Computed values

Compound  Symmetry  Case  observed  Theory  Result
27R-silicon carbide  -  under uniaxial strain of +2% in the [1-100] direction  unstrained SiC (27-layer polytype, R3m): volume = 10.34 Å³/atom (diffraction)  EDIP (force field)  V/N 10.5 Å³/atom
BiSbSe3  #160  -  -  MACE-MPA-0+D3(BJ) (machine-learned potential)  incompressibility 36 GPa
face-centered tetragonal indium  -  -  C11 = 45.3 GPa (tetragonal, single crystal), C12 = 39.5 GPa (single crystal, 293 K), C13 = 41.51 GPa (tetragonal, single crystal, 300 K, adiabatic), C33 = 45.15 GPa (tetragonal, single crystal, 300 K, adiabatic)  DFT (PBEsol)  D(E) averaged from about 0.2 eV below to about 0.2 eV above EF 0.472 states/eV per atom; mean carrier speed at the Fermi energy 14.82 10⁵ m/s; c11 41.92 GPa; c12 47.68 GPa; c13 42.46 GPa; c33 44.64 GPa
Sc3Al2InN6  #12  biaxial ε∥ = +1.5%, (001) plane  -  DFT (PBEsol)  V/N 10.8 Å³/atom
Ge7Sn  #156  -  -  DFT (PBE)  ΔHf 0.04 eV per atom
hafnium silicate  #65  -  -  r2SCAN meta-GGA  calculated smallest direct gap 2.458 eV
SnGeO4  P21/c  -  -  DFT (PBE)  calculated smallest direct gap 0.732 eV
wurtzite gallium arsenide  #186  -  GaAs (F-43m): bulk modulus = 75.5 GPa  optB88-vdW  incompressibility 57 GPa
Zn2GaAl3O8  #8  -  -  MACE-MPA-0 (machine-learned potential)  ΔHf -2.41 eV per atom
Ni3Cu2Al5  #123  under uniaxial strain of -3% in the [110] direction  -  DFT (PBE)  σ (uniaxial, tension positive) -5.561 GPa
InGaSe2  #160  -  -  SevenNet-l3i5+D3(BJ) (machine-learned potential)  V/N 26.9 Å³/atom
platinum  #225  -  -  rSCAN  D(E) averaged from about 0.2 eV below to about 0.2 eV above EF 1.780 states/eV per atom; mean carrier speed at the Fermi energy 4.222 10⁵ m/s
InAlO3  Pm-3m  -  -  r2SCAN meta-GGA  D(E) averaged from about 0.2 eV below to about 0.2 eV above EF 0.162 states/eV per atom; Hill-averaged shear modulus GH 102.4 GPa; Hill Young's modulus EH 263.5 GPa; c11 323.0 GPa; c12 147.3 GPa; c44 113.4 GPa
1T-tin diselenide  -  biaxial ε∥ = -1.2%, (0001) plane  unstrained SnSe2 (1T layered hexagonal (trigonal), P-3m1): band gap = 1.0 eV (optical absorption)  PBE+D3(BJ)  calculated energy band gap 0.43 eV
Ni3Sn3In  #8  -  -  SevenNet-0 (machine-learned potential)  incompressibility 99 GPa
Ni3Au  Pm-3m  -  -  WC  V/N 12.1 Å³/atom